Calculated properties

When ZrGeO4 (I41/a) is measured, the volume is 10.41 Å³/atom (diffraction). According to PBE0, scheelite-type ZrGeO4 has a volume of 10.4 A^3/atom.
When Si2ON2 (Cmc21) is measured, a = 8.843, b = 5.473, c = 4.835 Å (diffraction, on the paper's own axes). At the r²SCAN level, Si2ON2 (space group Cmc21) shows a unit cell dimension a of 8.882 Å, a length of lattice vector b of 5.499 Å and a unit-cell parameter c of 4.854 Å.